We ran HSE on Fe3B (space group Pnma) (remark: doubtful) and found that its volume is 10.3 Å³ per atom.
We ran PET-MAD-S 1.6 (machine-learned potential) on Cd2HgZnTe4 (space group Cm) and found that its volume is 33.5 Å³ per atom.
We ran r²SCAN on Ti8Fe3Ag (space group P4/mmm) and found that its volume is 14.8 Å³ per atom.
When Y2Pt3PdAl2 (space group P3m1) (-0.5% uniaxial strain parallel to [0001]) is calculated with vdW-DF2, the volume is 20.3 Å³ per atom.
When Al6NPAs4 (space group Pm) is calculated with r²SCAN, the volume is 19.9 Å³ per atom.
We ran vdW-DF2 on In5Ga2PSb6 (space group R3m) (+1% (0001) biaxial strain) and found that its volume is 36.9 Å³ per atom.
When MnPtPdNi (space group P2/m) is calculated with r²SCAN, the volume is 14.0 Å³ per atom.
We ran LDA+U on MgZnO2 (space group P3m1) (+1.5% uniaxial strain along [11-20]) and found that its volume is 11.1 Å³ per atom.
When SbAs (space group Imm2) is calculated with rev-vdW-DF2, the volume is 26.0 Å³ per atom. Experiment gives SbAs (R-3m) a volume of 25.35 Å³/atom (diffraction).
When In4AsSb3 (space group Pmm2) is calculated with GGA-PBEsol, the volume is 33.0 Å³ per atom.
When Ag3CuSe2 (space group R32) (-1.5% (11-20) biaxial strain) is calculated with GGA-PBEsol, the volume is 20.1 Å³ per atom.
We ran r²SCAN on SrNiSn3 (space group I4mm) and found that its volume is 24.6 Å³ per atom. Experimentally, it has a volume of 24.44 Å³/atom (diffraction).
We ran GGA-PBEsol on PbHfSiO5 (space group C2/c) and found that its volume is 13.5 Å³ per atom.
We ran r2SCAN+D3(BJ) on RbGeBi (space group P63mc) and found that its volume is 35.7 Å³ per atom.
When Ba3BiO (space group Pm-3m) (+2% (111) biaxial strain) is calculated with r²SCAN, the volume is 33.1 Å³ per atom.
We ran TM on AgAu2InBi2 (space group P-4m2) and found that its volume is 24.7 Å³ per atom.